Computed values

## tetragonal calcium magnesium platinum phosphide (Ca₂MgPt₇P₃) (space group I4̄m2), neutral vacancy on the Pt sublattice (site 2 of 4), 26-atom cell, from the pure elements
HSE06 results
remark: doubtful: it includes the strain energy of another functional's geometry
E_f: 1.97 eV

## tetragonal Hf-Pd-Au compound HfPd₂Au (space group P4/mmm)
r2SCAN+SOC results
remark: doubtful: it includes the strain energy of another functional's geometry
ΔEf: -0.68 eV atom⁻¹

## Fe4IrAl5 (space group P4/mmm), (110) surface, 4.1 Å film
HISS results
remark: doubtful
spin polarization ratio near the Fermi energy: 68.34 %

## cubic potassium tantalum oxide (KTaO₃) (space group Pm3̄m)
SCAN+rVV10 results
mean atomic volume: 12.6 Å³ per atom
experiment: volume 12.69 Å³/atom (298 K, diffraction)

## hexagonal Sr-Pd-In compound SrPdIn(101̄0) slab (space group P6̄2m), 19.6 Å film
HSE06 results
remark: doubtful: it includes the strain energy of another functional's geometry
specific surface energy: 0.73 J/m^2

## trigonal Y-Co-Al-Sn compound Y₃CoAl₃Sn₂ (space group P31m), neutral vacancy on the Al sublattice, 27-atom cell
r2SCAN results
density of states N(E) averaged over approximately EF ± 0.4 eV: 0.367 states/eV per atom

## Hf3Pt2NiAl3 (space group P-62m), (10-10) surface, 18.3 Å film
MACE-MPA-0 (machine-learned potential) results
specific surface energy: 1.88 J/m^2

## tetragonal Rh-Zn-In compound Rh₂ZnIn₅(001) slab (space group P4₂/m), 3.6 Å film
PBEsol results
E_vac − EF: 3.99 eV

## trigonal Fe-Co-Ga compound Fe₂Co₃Ga(101̄0) slab (space group P3̄m1), 10.3 Å film
r2SCAN results
average nearest-neighbor distance: 2.407 angstrom
vertical distance between the film's topmost and bottommost nuclei: 9.241 angstrom
minimum distance between any two atoms: 2.332 angstrom

## BaSrLa2F10 (space group I4/mmm)
EV93 results
remark: doubtful
directionally averaged hole effective mass (harmonic mean): 3.496 m_0

## rhombohedral vanadium thallium fluoride (VTlF₂) (space group R3̄m), (112̄0) surface plane, 4.9 Å film
r2SCAN results
E_vac − EF: 3.18 eV

## orthorhombic Co-Fe-Ru-Ni compound Co₈Fe₅RuNi₂ (space group Fmm2)
HSE12s results
remark: doubtful: it includes the strain energy of another functional's geometry
excess enthalpy over a mechanical mixture of P4̄m2 Co₄Fe₃Ni and P4̄m2 Co₄Ru₃Ni: -66.81 meV/atom

## hexagonal magnesium hafnium carbide (MgHf₂C) (space group P6₃/mmc), neutral vacancy on the Hf sublattice, 32-atom cell
HSE12 results
density of states N(E) averaged over approximately EF ± 0.4 eV: 0.428 states/eV per atom

## tetragonal Fe-Co-Pt-Ni compound Fe₂CoPtNi₂(110) slab (space group P4mm), 7.3 Å film
r2SCAN results
density of states N(E) averaged over approximately EF ± 0.2 eV: 0.913 states/eV per atom
spin polarization ratio near the Fermi energy: -59.27 %
largest atomic spin magnetic moment: 3.208 Bohr magnetons

## orthorhombic strontium silver germanide (SrAg₄Ge₂) (space group Cmmm), (100) surface plane, 6.6 Å film
PET-OMat-S (machine-learned potential) results
specific surface energy: 0.80 J/m^2

## hexagonal Ti-Cu compound TiCu₃ (space group P6₃/mmc), Mn-on-Cu substitution, 1 in 18
PBEsol results
density of states N(E) averaged over approximately EF ± 0.4 eV: 0.811 states/eV per atom

## monoclinic K₄H₂ClBr (space group P2/m), neutral F in an interstitial position, 32-atom cell
r2SCAN+D3(BJ)-ATM results
total magnetization of the cell: 1 Bohr magnetons

## monoclinic barium tin niobium oxide (BaSnNb₂O₈) (space group C2/m), (100) surface plane, 13.5 Å film
PBEsol results
IP: 5.98 eV

## rhombohedral indium gallium tungsten oxide (In₃Ga₃WO₁₂) (space group R3), neutral Ga on the In site, 38-atom cell, from the pure elements
HSE06 results
E_f: -0.34 eV

## monoclinic Pb₃SSeTe(100) slab (space group C2/m), 6.5 Å film
HISS results
calculated band gap Eg: 0.38 eV

## TiV2MoN4 (space group P3m1)
r2SCAN results
lattice parameter a: 2.808 angstrom
c-axis length: 10.78 angstrom

## tetragonal Na₂ZnSiSe₄(100) slab (space group I4̄), 16.6 Å film
PBEsol results
average nearest-neighbor distance: 2.442 angstrom
vertical distance between the film's topmost and bottommost nuclei: 15.96 angstrom
minimum distance between any two atoms: 2.210 angstrom

## Sr2Zn2GeSn (space group P-6m2)
r2SCAN+D3(BJ)-ATM results
density of states N(E) averaged over approximately EF ± 0.4 eV: 0.256 states/eV per atom

## monoclinic Pt-Pd compound Pt₂Pd₅ (space group C2/m)
PET-OMAD-S (machine-learned potential) results
bulk modulus: 224 GPa